Simulation summary

WMo3S3Se5 [P3m1], biaxial ε∥ = -3.6%, (0001) plane; LDA; theoretical minimum direct band gap 1.270 eV
Be2MgZn2O5 [Cm], biaxial ε∥ = -3%, (001) plane; PBEsol; V/N 9 A^3/atom
kappa-Fe3AlC; PBE (remark: doubtful; without LO-TO splitting); highest Γ-point phonon frequency 672 1/cm
B2 ScAg [Pm-3m]; PBE; V/N 20 A^3/atom; vs observed: volume = 19.86 Å³/atom (diffraction)
K5AgS3 [P-62m], biaxial ε∥ = +0.5%, (0001) plane; PET-OMat-S (machine-learned potential); E_strain 0.296 meV atom⁻¹; mean in-plane stress (negative in compression) 0.271 GPa
Pb2SnTiO6 [P4mm], biaxial ε∥ = -1%, (001) plane; PBEsol; strain component in the direction normal to (001) 1.578 %
Na2NiO2 [Immm]; PBEsol; crystallographic density Dx 3.726 g/cm³; mean nearest-neighbour distance 2.051 Å; a-axis lattice constant 2.835 Å; length of lattice vector b 4.565 Å; length of lattice vector c 9.414 Å; minimum Ni–neighbor distance d_min 1.876 Å
AlTaO2Se2 [Cmmm]; TPSS; theoretical Eg 0.0 eV